DFT results

GW (G₀W₀@PBE) gives ZrLa2PbO6 in R32 a calculated band gap of 2.51 eV. rev-vdW-DF2 predicts that GaB5N4P2 in P-6m2 has a calculated band gap of 0.47 eV. HSE06+D3(BJ) predicts that MgSc2S4 in R-3m has a calculated band gap of 2.71 eV. Experiment gives MgSc2S4 (Fd-3m) a band gap of 3.0 eV (powder, 300 K, optical). GW (G₀W₀@r²SCAN) predicts that In2Ba3As2P2 in Cm has a calculated band gap of 0.69 eV. DFT-PBEsol predicts that Ga5InP2As4 in P3m1 (remark: doubtful: the gap is so narrow that the bands may be crossed or inverted) has a calculated band gap of 0.08 eV. HSE12s predicts that V2Bi5O12 in C2/m (spins ferromagnetic) has a calculated band gap of 0.85 eV. DFT-HSE06 gives Al10Cu2MoW3 in P4/mmm (ε_biax = -0.5% in the (001) plane) a calculated band gap of 0.00 eV. LDA (VWN) predicts that orthorhombic PdTi martensite has a calculated band gap of 0.00 eV. PBEsol+D3(BJ) predicts that K2RbCs3P2 in P3m1 (remark: doubtful: the gap is so narrow that the bands may be crossed or inverted) has a calculated band gap of 0.11 eV. r²SCAN+rVV10 predicts that MnRh2Al4 in P4/mmm (on the lattice of MnRh2Cd4) has a calculated band gap of 0.00 eV. AM05 gives GeTiO3 in P4mm a calculated band gap of 1.63 eV. HISS predicts that Al2CrNb3B2 in P3m1 has a calculated band gap of 0.00 eV. DFT-HSE06 predicts that Cd5Zn3Se4Te4 in Cm has a calculated band gap of 1.06 eV. TASK predicts that double perovskite tricalcium tungstate (+2.4% axial strain along [100] at fixed cross-section) has a calculated band gap of 4.08 eV. As measured, unstrained Ca3WO6 (P21/c) has a band gap of 3.6 eV (powder, diffuse reflectance). DFT-r2SCAN gives Y4SnPTe2 in P2/m (P2/m order with 46% unlike pairs) a calculated band gap of 0.00 eV. DFT (LDA) predicts that SnCuRuSc in F-43m (same cell size and shape as ScCoCuSn) has a calculated band gap of 0.00 eV.